DFT results

| Formula | Space group | System | Theory | Remark | Result | lab value |
|---|---|---|---|---|---|---|
| HfSiC2 | R3m | (11-20) surface, 4.9 Å film | PBEsol | doubtful: the gap is so narrow that the bands may be crossed or inverted | computed lowest direct bandgap 0.062 eV | - |
| BeZn2SSe2 | P3m1 | (11-20) surface, 3.8 Å film | SevenNet-0 (machine-learned potential) | - | surface energy γ 0.16 J m-2 | - |
| Cs<sub>2</sub>ZrPAs | No. 71 | (010) surface, 10.7 Å film | LDA | - | E<sub>vac</sub> − E<sub>F</sub> 3.11 eV | - |
| Tl<sub>3</sub>Cl<sub>2</sub>I | No. 187 | - | PBE | - | a 4.585 Å; unit cell dimension c 12.38 Å; crystal density 5.975 g/cm3; average distance from each atom to its closest neighbor 3.314 Å; minimum interatomic distance 3.269 Å | - |
| In<sub>5</sub>GaAl<sub>4</sub>P<sub>4</sub>As<sub>6</sub> | No. 6 | - | PBE0 | doubtful: it includes the strain energy of another functional's geometry | energy of mixing ΔE<sub>mix</sub> (reference states: Ga<sub>3</sub>Al<sub>2</sub>P<sub>2</sub>As<sub>3</sub> and In<sub>3</sub>Al<sub>2</sub>P<sub>2</sub>As<sub>3</sub>, both in space group Cm) 0.468 meV atom⁻¹ | - |
| LuNi2B2C | Fmmm | - | SCAN | - | density of electronic states g(E) within roughly 0.4 eV on either side of the Fermi level 0.374 states/eV per atom | - |
| ordered PtGe<sub>0.5</sub>Si<sub>0.5</sub> | No. 51 | (100) surface, 9.8 Å film | rev-vdW-DF2 | - | density of electronic states g(E) within roughly 0.2 eV on either side of the Fermi level 0.182 states/eV per atom | - |
| MnAlGe | - | (100) film, about 10 Å thick | r2SCAN | - | E<sub>vac</sub> − E<sub>F</sub> 4.59 eV | - |
| La<sub>4</sub>Hf<sub>3</sub>O<sub>12</sub> | No. 148 | - | PBE | - | electron effective mass m* 1.47 m_e | - |
| In2Ga2AlP5 | Cm | (010) surface, 6.0 Å film | r2SCAN | - | surface energy γ 0.88 J m-2 | - |
| HfSiTe | No. 129 | Zr atom occupying a Hf lattice site, 25% Zr | r²SCAN+D3(BJ) | doubtful | unit cell dimension c 9.892 Å | - |
| CdHgSTe | No. 160 | (11-20) surface, 4.5 Å film | r2SCAN | - | ionization potential (IP) 5.68 eV | - |
| TaMoSe<sub>4</sub> | No. 187 | As atom occupying a Se lattice site (next to 3 Mo), 1 in 16 | PBE+D3(BJ) | - | a 3.357 Å; unit cell dimension c 12.48 Å; average of the 3 shortest interatomic distances from the doping site 2.545 Å; ΔV<sub>atom</sub>/V<sub>atom</sub> -1.014 % | - |
| Y2O3 | P-421c | (001) surface, 5.9 Å film | PBEsol | - | ionization potential (IP) 4.12 eV | - |
| Ti<sub>4</sub>CN | No. 119 | (100) surface, 8.3 Å film | PBE | doubtful: it includes the strain energy of another functional's geometry | surface energy γ 1.93 J m-2 | - |
| LiFe<sub>6</sub>Si<sub>4</sub> | No. 166 | - | LAK | - | net magnetic moment μ 1.23 Bohr magnetons per atom | - |
| NbRh | No. 123 | (110) surface, 8.0 Å film | r2SCAN | - | average distance from each atom to its closest neighbor 2.732 Å; height difference between the highest and lowest nuclei in the film 5.905 Å; minimum interatomic distance 2.709 Å | - |
| zincblende CdSe | - | - | PBE | - | V/N 29.8 Å^3/atom | CdSe (P63mc): volume 28.05 Å³/atom (diffraction) |
| wurtzite AlAs | P63mc | (11-20) surface, 16.2 Å film | RPBE | - | computed lowest direct bandgap 1.787 eV | bulk AlAs (F-43m): smallest direct gap 3.0 eV (300 K) |
| LaB5C | P4mm | (110) surface, 14.7 Å film | r²SCAN+SOC | - | E<sub>vac</sub> − E<sub>F</sub> 4.50 eV | - |
| stannite-type Cu<sub>2</sub>ZnSnS<sub>4</sub> | - | Al atom occupying a Sn lattice site, 1 in 4 | PBEsol+D3 | doubtful: it includes the strain energy of another functional's geometry | energy of substitution -1.55 eV | - |
| Sb4SeTe5 | Cm | sheet, 1 layer | PBE+D3(BJ) | doubtful | ionization potential (IP) 5.11 eV | - |
| rutile TiO2 | P42/mnm | (110) surface, 6.4 Å film | PW91 | - | ionization potential (IP) 7.34 eV | ionisation energy 8 eV ((110) face) |
| GaN | - | (10-10) surface, 11.0 Å film | PBE0@PBE | - | computed lowest direct bandgap 3.560 eV | bulk GaN (hexagonal, P63mc): band gap 3.4 eV |